Formula & Symmetry & System & Functional & Remark & Result & measured \\
\hline
Rh2Co5 & R-3m & (11-20) surface, 6.4 Å film & DFT-r2SCAN & - & net magnetization 1.62 Bohr magnetons per atom & - \\
Sn2PtS5Se & Cm & - & r2SCAN+D3(BJ) & doubtful & hole effective mass (harmonic mean over directions) 0.726 m_e & - \\
caesium octahydrotriborate (CsB3H8) & Cmcm & - & DFT-r2SCAN & - & computed maximum gap around the Fermi energy 6.242 eV; computed E_gap (HOMO-LUMO) 6.242 eV & - \\
Hf3Si2 & P4/mbm & Pd substituting for Si, 1 in 12 & HISS & - & N(E) within ~0.4 eV of EF 0.496 states/eV per atom & - \\
Y6Sb5Se & C2/m & Si substituting for Sb (site 2 of 3), 1 in 15 & DFT-HSE06 & doubtful: it includes the strain energy of another functional's geometry & substitution energy E_sub 1.10 eV & - \\
Zr2N2O & I4/mmm & - & DFT-HSE06 & - & computed maximum gap around the Fermi energy 2.692 eV; computed E_gap (HOMO-LUMO) 2.692 eV & - \\
W4Ni9 & R-3m & neutral Ni vacancy (6-fold site), 52-atom cell, Ni-rich & DFT-HSE06 & doubtful: it includes the strain energy of another functional's geometry & defect formation energy 1.19 eV & - \\
InGa4As2Sb3 & Cm & neutral Sb vacancy (next to 4 Ga), 30-atom cell, from the pure elements & r2SCAN-L & doubtful: it includes the strain energy of another functional's geometry & defect formation energy 2.96 eV & - \\
Zr4GaPN2 & P-6m2 & - & DFT-PBEsol & - & mean atomic volume 15.3 A^3/atom & - \\
SrRhF6 & R-3m & neutral H interstitial, 24-atom cell, from the pure elements & DFT (LDA) & doubtful: it includes the strain energy of another functional's geometry & defect formation energy -1.04 eV & - \\
YHg3 & P63/mmc & (0001) surface, t_film = 9.7 Å & DFT-PBEsol & - & surface energy γ 0.84 J m⁻² & - \\
BeHg3S4 & P-43m & - & DFT-PBEsol & - & CBM effective mass 0.08 m_e & - \\
barium chromate(VI) (BaCrO4) & I41/amd & (100) surface, t_film = 11.7 Å & DFT-HSE06 & - & electron affinity 3.86 eV & - \\
In4AlAs5 & I-4 & Hg substituting for In, 1 in 16 & r2SCAN+D3(BJ)-ATM+SOC & doubtful: it includes the strain energy of another functional's geometry & substitution energy E_sub 1.46 eV & - \\
KTlSe2 & I4/mcm & - & PET-MAD-S 1.6 (machine-learned potential) & - & arithmetic mean of the Voigt and Reuss shear moduli 11.99 GPa; VRH Young's modulus 30.17 GPa; elastic modulus C11 34.71 GPa; elastic modulus C12 9.84 GPa; elastic modulus C13 9.77 GPa; elastic modulus C33 66.63 GPa & - \\
dihafnium nitride (Hf2N) & Pnnm & neutral N self-interstitial (N_i), N-rich case, periodic cell with 24 atoms & PET-OMAD-S (machine-learned potential) & - & defect formation energy -3.48 eV & - \\
LaV6Sn6 & P6/mmm & - & DFT-r2SCAN & - & minimum optical phonon frequency ω_min at the Γ point (imaginary modes negative) 71.26 cm^-1 & - \\
WV3SeTe7 & Cm & - & r2SCAN+rVV10 & - & N(E) within ~0.4 eV of EF 0.274 states/eV per atom; degree of spin polarisation around EF 32.24 %; maximum local spin moment 1.257 μB & - \\
Ti3Mo2Si3C8 & P3m1 & substitutional Al on the Si site (Al_Si) (site 1 of 3), with 16.7% aluminum & DFT-PBEsol & - & N(E) within ~0.4 eV of EF 0.344 states/eV per atom & - \\
PrPd2Si2 & I4/mmm & - & DFT-PBEsol & not the ground state; doubtful: the run may have ended in a false, metastable or unconverged electronic or spin state & a-axis lattice constant 4.123 Å; length of lattice vector c 10.05 Å & a = 4.223, c = 9.874 Å (ThCr2Si2-type tetragonal, powder X-ray diffraction) \\
Co3Pd2CuSe8 & R3m & neutral Pd self-interstitial (Pd_i), supercell of 28 atoms & DFT-r2SCAN & - & N(E) within ~0.4 eV of EF 0.392 states/eV per atom & - \\
BaAgAlH6 & F-43m & (110) surface, 8.1 Å film & DFT-PBEsol & - & electron affinity 3.65 eV & - \\
CaZnAsCl & - & substitutional Se on the Cl site (Se_Cl) in a sheet, 1 out of 8 & DFT (LDA) & doubtful: it includes the strain energy of another functional's geometry & substitution energy E_sub 2.71 eV & - \\
La8As4PSe3 & R-3m & neutral vacancy on the As sublattice (V_As) (site 2 of 2), supercell of 32 atoms & SCAN+rVV10 & - & N(E) within ~0.4 eV of EF 0.416 states/eV per atom & - \\